Simulation summary

GeAs₄Se₈ (F4̄3m, No. 216); HSE; calculated band gap: 0.89 eV
sulvanite Cu₃NbTe₄; HSE; calculated band gap: 0.37 eV
Ag₁₈FeN₆Se₅O₁₈ (P3, No. 143); r²SCAN; formation energy per atom: -0.11 eV per atom
Ge₄SiSe₆ (P1, No. 1), no spin; r2SCAN+rVV10; formation energy per atom: -0.21 eV per atom
RuAl4 (P-421c), (101) surface; r²SCAN; E_ads(O) from r2SCAN: -1.91 eV
Ti2As (I4/mmm); r²SCAN; crystal density: 5.94 g/cm3; signed distance to the hull of all other phases (positive above): 5 meV per atom; cohesive energy: 5.01 eV per atom; density of states at the Fermi level: 0.60 per eV per atom
ordered Cd₀.₂₅Zn₀.₇₅Se (I4̄2m, No. 121); r2SCAN+rVV10; crystal density: 5.45 g/cm3; signed distance to the hull of all other phases (positive above): 7 meV per atom; cohesive energy: 2.94 eV per atom
CrBe8Ge3Si4P16 (I-4); r²SCAN; mean atomic volume: 17.1 Å^3/atom
RbYCdS3 (Cmcm); HSE; calculated min. direct gap: 3.70 eV
KCuZrS₃ (Cmcm, No. 63); DD-r2SCANH with spin-orbit coupling; calculated band gap: 1.65 eV; vs observed: optical gap = 1.4 eV (at an unstated temperature, by diffuse reflectance, on a powder)
MgAl₂Te₄ (I4̄, No. 82); r2SCAN+rVV10; crystal density: 4.33 g/cm3; signed distance to the hull of all other phases (positive above): -19 meV per atom; cohesive energy: 3.45 eV per atom
La₅Mo₂O₁₂ (C2, No. 5); r2SCAN+U; G: 51 GPa; Young modulus: 135 GPa